{"formula": "In₂Si₂O₅", "sg": "No. 225", "xc": "HSE06", "calculated electronic band gap [eV]": 2.53}
{"formula": "C14 HfAl₂", "sg": "No. 194", "case": "(112̄0) surface plane", "xc": "r²SCAN", "surface energy γ [J/m²]": 1.72}
{"formula": "WC-type MoN", "sg": "P-6m2", "measured": "MoN (hexagonal delta, P63mc): bulk modulus 335 GPa (powder, synchrotron XRD in diamond-anvil cell)", "xc": "PBEsol", "compression modulus [GPa]": 380}
{"formula": "La₄Zn₂O", "sg": "No. 139", "xc": "r²SCAN", "mass density [g/cm^3]": 6.18, "formation energy ΔEcp relative to the most competing phases [meV per atom]": 40, "E_coh [eV atom⁻¹]": 4.11, "N(EF) [per eV per atom]": 0.41}
{"formula": "BaIrTe₂", "sg": "No. 129", "xc": "PBEsol", "mass density [g/cm^3]": 8.35, "formation energy ΔEcp relative to the most competing phases [meV per atom]": 191, "N(EF) [per eV per atom]": 0.43}
{"formula": "NaSc4N3", "sg": "R-3m", "xc": "r²SCAN, with faces that a learned potential relaxed and DFT didn't", "E_form of a 5 nm particle from MLFF-relaxed slabs not re-relaxed in DFT [eV atom⁻¹]": -1.433}
{"formula": "ZnNiP₂S₆", "sg": "No. 4", "xc": "r²SCAN+rVV10", "compression modulus [GPa]": 38}
{"formula": "In3SbSe3", "sg": "Pm", "xc": "G0W0 with spin-orbit coupling", "calculated electronic band gap [eV]": 1.19}
{"formula": "Nb₂InC", "sg": "No. 166", "xc": "PBEsol", "net magnetization [μB/atom]": 0.00}
{"formula": "Cs₂KNbF₆", "sg": "No. 139", "xc": "a learned potential, on slabs that it relaxed and DFT didn't", "weighted surface energy ⟨γ⟩ from the Wulff construction (slabs optimised with an ML potential, not with DFT) [J/m²]": 0.39, "fractional contribution of the dominant facet family to the Wulff surface area, using MLFF-relaxed rather than DFT-relaxed slabs [%]": 37, "equilibrium morphology flatness from MLFF-optimised slabs without DFT re-optimisation": 1, "elongation of the Wulff polyhedron based on surface slabs relaxed by a machine-learned force field instead of DFT": 1.06, "Wulff shape sphericity (MLIP-relaxed slabs, no DFT relaxation)": 0.95}
{"formula": "BiZn₂Ta₃O₁₂", "sg": "No. 113", "case": "compare: mixture", "xc": "RPBE against the same mixture relaxed again", "RPBE formation energy with respect to the mixture of competing phases [meV per atom]": 81}
{"formula": "CaO", "sg": "No. 194", "measured": "CaO (phase not stated): electron mass 0.5 m_e (700 K, Hall mobility)", "xc": "r²SCAN", "electron density-of-states effective mass [m₀]": 0.89, "hole DOS mass [m₀]": 2.36, "minimum energy separation to the next conduction band for states near the CBM [eV]": 1.22, "minimum directional electron effective mass [m₀]": 0.43, "effective electron mass mn* in the direction of largest mass [m₀]": 1.14, "magnitude of the exchange splitting of the conduction band edge [eV]": 0.00}
{"formula": "IrF3", "sg": "R-3c", "xc": "r²SCAN+rVV10", "mass density [g/cm^3]": 8.78, "formation energy ΔEcp relative to the most competing phases [meV per atom]": -52, "E_coh [eV atom⁻¹]": 4.11}
{"formula": "V₁₄Mo₁₄O₇₆Te", "sg": "No. 146", "xc": "r²SCAN+rVV10", "enthalpy of formation [eV atom⁻¹]": -2.15}
{"formula": "Ga2TeSe", "sg": "R3m", "xc": "r²SCAN+rVV10", "compression modulus [GPa]": 29}
{"formula": "AlSbO₄", "sg": "No. 109", "xc": "r²SCAN+rVV10", "mass density [g/cm^3]": 5.80, "formation energy ΔEcp relative to the most competing phases [meV per atom]": -110, "E_coh [eV atom⁻¹]": 5.37}
{"formula": "GaAlP₂", "sg": "No. 26", "xc": "the study of doping limits (r²SCAN, against HSE06's band edges)", "p-type doping limit above the VBM [eV]": -0.55, "n-type dopability limit below the conduction-band minimum (CBM) [eV]": -0.51, "max(n-type doping limit below CBM, p-type doping limit above VBM) [eV]": -0.51}
{"formula": "PdWO4", "sg": "P-1", "xc": "r²SCAN+U", "mass density [g/cm^3]": 7.76, "formation energy ΔEcp relative to the most competing phases [meV per atom]": 107}
{"formula": "PtZn₃", "sg": "No. 223", "case": "(100) surface plane", "xc": "r²SCAN", "surface energy γ [J/m²]": 1.29}
{"formula": "La₂Ni₃PdSb₄", "sg": "No. 129", "xc": "r²SCAN", "mass density [g/cm^3]": 8.35, "formation energy ΔEcp relative to the most competing phases [meV per atom]": 1, "E_coh [eV atom⁻¹]": 4.42, "N(EF) [per eV per atom]": 0.40}
{"formula": "Ba₂Bi₂O₅", "sg": "No. 14", "xc": "r²SCAN", "r2SCAN high-frequency relative permittivity": 4.76}
{"formula": "Ti₂TaO₂N", "sg": "No. 38", "case": "(010) surface plane", "xc": "r²SCAN", "surface energy γ [J/m²]": 2.05}
{"formula": "Sr₆MgFe₂WO₁₄", "sg": "No. 75", "case": "neutral O vacancy", "xc": "r²SCAN+U", "net moment change per monovacancy (ΔM_vac) [Bohr magnetons]": 2}
{"formula": "CoGa₃(BO₃)₄", "sg": "No. 148", "xc": "r²SCAN", "compression modulus [GPa]": 221}